First-principles data

- CGeSi3 in C2/m, #12: SOGGA11 volume 16.1 Å³ per atom
- CaS3Sn2 in P-3m1, #164: r²SCAN energy of formation -1.05 eV per atom
- AuI6Na in P-1, #2: r²SCAN volume 45.2 Å³ per atom
- Pt3CuAl2 in P3m1: mBEEF volume 14.1 Å³ per atom
- Ca2LuNi7P3 in I-4m2: HSE06 volume 14.5 Å³ per atom
- MnSe4Sn in P2/m, #10, 90° spin spiral: HISS theoretical band gap 0.00 eV
- Ge in Ia-3, #206: r²SCAN (remark: without LO-TO splitting) top optical phonon 250 cm⁻¹ [observed: Ge (diamond, Fd-3m): highest zone-centre phonon 300.7 cm⁻¹ (single crystal, 298 K, Raman scattering)]
- Fe3Ge in Fm-3m: SCAN+rVV10 density of states within about 0.2 eV of the Fermi level 0.756 states/eV per atom, mean Fermi velocity 3.690 10⁵ m/s, spin polarisation near the Fermi level -46.21 %, largest spin moment on one atom 2.572 μB [observed: Fe3Ge (Pm-3m): ordered moment 2.2 μB (for Fe, by magnetisation measurements)]
- CoCu2Pd4Pt2 in Imm2, #44: EAM (force field) (remark: without LO-TO splitting) top optical phonon 224 cm⁻¹
- Au4Cr3Pt in P2/m, #10, +2.4% [100] uniaxial strain: PET-OMat-S (machine-learned potential) (remark: doubtful: it relaxed to a cell whose proportions differ from the given one's by over 8%) energy relative to the unstrained cell 3.476 meV/atom, uniaxial stress, positive in tension 2.981 GPa
- N5Ta3 in Cmcm, #63, +1% (100) biaxial strain: r²SCAN volume 13.0 Å³ per atom [observed: unstrained N5Ta3 (Cmcm): volume 12.82 Å³/atom (diffraction)]
- Ba2FePbS6 in P4/mmm, #123: r²SCAN volume 25.0 Å³ per atom